Computed values

Calculations on anti-NiAs-type NbN (+1.6% [0001] uniaxial strain, lateral dimensions fixed) with PBEsol yield a DOS within ~0.2 eV of E_F of 0.206 states/eV per atom, a Fermi velocity averaged over the Fermi surface of 4.392 10⁵ m/s, an intraband plasma frequency ω_p (isotropic average) of 3.224 eV, a basal-plane Drude plasma energy ħω_p of 3.025 eV, an ω_p ∥ c of 3.589 eV and an orientation-averaged ρλ product of 22.76 10⁻¹⁶ Ω m². Experimentally, NbN (Fm-3m) has a plasma energy of 8.89 eV (film, Drude-Lorentz fit to a published dielectric function) and a plasma energy of 10.6 eV (film, ellipsometry).